Calculated properties

ZnSc2SiO6 (I4/m), at 8 GPa by GLLB-SC => calculated bandgap energy 4.39 eV
tetragonal NaAuF4 (I4/mcm), +2% (110) biaxial strain by GGA-PBEsol (remark: doubtful) => me* 2.65 m₀
zinc-blende CdS by PBE+D3(BJ) => cell volume per atom 25.1 Å^3/atom [observed: volume 24.81 Å³/atom (diffraction)]
beta-Sn3N4, ε_[0001] = -3%, uniaxial by GGA-PBEsol => cell volume per atom 16.3 Å^3/atom
rhombohedral PbSi4CGe4 (R3m), under 4 GPa by rev-vdW-DF2 => volume change -6.259 %
WZ InAs, -4.5% (0001) biaxial strain by revPBE => lowest optical phonon frequency at Γ (imaginary shown as negative) 37.88 cm-1
monoclinic ZrPdSe4 (P2/m) by GGA-PBEsol => calculated bandgap energy 0.00 eV
argutite (GeO2), ε_[100] = +1%, uniaxial by DFT-LDA => calculated direct gap Eg,dir 1.976 eV [observed: unstrained GeO2 (rutile, P42/mnm): band gap 4.68 eV (10 K, optical absorption)]